alpha-BiBO (space group C2, #5) by HSE → isotropic modulus of rigidity 28.8 GPa, aggregate Young's modulus 73.0 GPa, isotropic Poisson ratio ν 0.268, elastic modulus C<sub>11</sub> 186 GPa, elastic modulus C<sub>12</sub> 70.2 GPa, elastic modulus C<sub>13</sub> 62.8 GPa
black orthorhombic caesium lead iodide by HSE → formation energy from the elements -1.15 eV per atom; vs measured: formation enthalpy = -538.9 kJ/mol (solution calorimetry in DMSO)
rhombohedral ReCl<sub>3</sub> (rhenium(III) chloride) (space group R-3m, #166) by revPBE (remark: it relaxed far from the starting structure) → average volume per atom 39.6 A^3/atom; vs measured: volume = 26.13 Å³/atom (diffraction)
triclinic NbBr<sub>5</sub> (niobium(V) bromide) (space group P-1, #2) by SCAN → average volume per atom 32.5 A^3/atom; vs measured: volume = 30.28 Å³/atom (215 K, diffraction)
NaSmP2S6 (space group P21/c) by B3LYP → formation energy from the elements -1.04 eV per atom
L12 ZrRh3 (space group Pm-3m) by HSE → formation energy from the elements -0.89 eV per atom
rutile zinc difluoride (space group P4<sub>2</sub>/mnm, #136) by HSE06+D3 (remark: without LO-TO splitting) → highest-frequency Γ mode without LO–TO splitting 527 1/cm; vs measured: highest zone-centre phonon = 522 cm⁻¹ (polarized Raman scattering at room temperature)
La2ZrS5 (space group Pnma) by MS2 → theoretical min. direct gap 1.39 eV
YbTe (space group Fm-3m) by r2SCAN+D3 (remark: the same as without the splitting, since it is a metal in r²SCAN+D3) → maximum phonon frequency at Γ with the non-analytical term correction 123 1/cm; vs measured: zone-centre LO phonon = 145 cm⁻¹ (IR)
tetragonal CuN<sub>3</sub> (cuprous azide) (space group I4<sub>1</sub>/a, #88) by LAK → a 8.675 Å, c-axis lattice parameter 5.818 Å; vs measured: a = 8.67, c = 5.605 Å
orthorhombic Pd<sub>2</sub>Al (space group Pnma, #62) by revPBE → average volume per atom 15.0 A^3/atom
monoclinic Na<sub>2</sub>In<sub>2</sub>SiS<sub>6</sub> (space group Cc, #9) by vdW-DF3-opt2 → average volume per atom 24.6 A^3/atom; vs measured: volume = 24.43 Å³/atom (293 K, diffraction)
hcp thulium by BEEF-vdW → compression modulus 48 GPa; vs measured: bulk modulus = 44.5 GPa (CRC handbook value)
barite (barium sulphate) by vdW-DF3-opt2 → a 8.864 Å, unit-cell parameter b 5.428 Å, c-axis lattice parameter 7.144 Å; vs measured: a = 8.872, b = 5.452, c = 7.149 Å (powder XRD at ambient conditions, on the paper's own axes)
C15 ZrFe2 (space group Fd-3m) by r2SCAN+rVV10 → elastic modulus C<sub>33</sub> 237 GPa, elastic modulus C<sub>44</sub> 97.5 GPa, elastic modulus C<sub>66</sub> 97.5 GPa
orthorhombic BaZn<sub>2</sub>As<sub>2</sub> by RPBE → formation energy from the elements -0.65 eV per atom
zinc-blende cuprous bromide by PBE+D3 → elastic modulus C<sub>33</sub> 58.4 GPa, elastic modulus C<sub>44</sub> 16.2 GPa, elastic modulus C<sub>66</sub> 16.2 GPa; vs measured: C44 = 14.7 GPa
CdCl2-type nickel diiodide by GGA-PBEsol → ε<sub>s</sub> 20.3; vs measured: static permittivity = 6.2 (along c, infrared reflectivity)
orthorhombic Cs<sub>2</sub>HgSn<sub>3</sub>Se<sub>8</sub> (space group P2<sub>1</sub>2<sub>1</sub>2<sub>1</sub>, #19) by B3LYP (remark: it relaxed far from the starting structure) → theoretical min. direct gap 2.53 eV; vs measured: band gap = 1.96 eV (orthorhombic)
Ti<sub>2</sub>GeC MAX phase by LAK → formation energy from the elements -0.77 eV per atom
Ba2InSbSe5 (space group Cmc21) by PBE+D3 → formation energy from the elements -1.22 eV per atom
Ba3InS4Cl (space group I4/mcm) by MS2 → formation energy from the elements -1.96 eV per atom
monazite-type europium(III) phosphate by r2SCANh → theoretical min. direct gap 1.81 eV
zincite (zinc(II) oxide) by r2SCAN+D4 → compression modulus 153 GPa; vs measured: bulk modulus = 142.6 GPa (wurtzite)
spinel mercury chromium selenide by GGA-PBEsol → local spin moment on Cr 2.78 μB; vs measured: ordered moment = 3 μB (for Cr, 2 K, saturation magnetization per Cr ion)
L12 ScRh<sub>3</sub> by vdW-DF-cx → average volume per atom 14.6 A^3/atom; vs measured: volume = 14.93 Å³/atom (diffraction)
orthorhombic K<sub>4</sub>Nb<sub>6</sub>O<sub>17</sub> (tetrapotassium hexaniobate) (space group Pna2<sub>1</sub>, #33) by PBE+D3 → average volume per atom 15.6 A^3/atom; vs measured: volume = 15.55 Å³/atom (diffraction)
spinel zinc cobaltite by GGA-PBE → theoretical min. direct gap 0.75 eV; vs measured: ZnCo2O4 (Fd-3m): optical gap = 2.26 eV (film, optical transmission)
alpha-gallium(III) nitride by rev-vdW-DF2 → formation energy from the elements -0.56 eV per atom; vs measured: formation enthalpy = -37.7 kcal/mol (standard heat of formation extracted from N2 equilibrium pressure curve, equilibrium N2 pressure)
C40 vanadium disilicide (space group P6<sub>4</sub>22, #181) by PET-OMATPES (a learned potential that was trained on r2SCAN), at its own relaxed structure and not DFT's → formation energy from the elements -0.46 eV per atom; vs measured: formation enthalpy = -30 kcal/mol (298 K)
orthorhombic SbSeI (antimony selenide iodide) (space group Pnma, #62) by rev-vdW-DF2 → theoretical band gap E<sub>g</sub> 1.25 eV; vs measured: optical gap = 1.63 eV (optical absorption)
stephanite (Ag<sub>5</sub>SbS<sub>4</sub>) by r2SCAN-L → a 7.849 Å, unit-cell parameter b 12.401 Å, c-axis lattice parameter 8.850 Å; vs measured: a = 7.84, b = 12.47, c = 8.54 Å (diffraction, on the paper's own axes)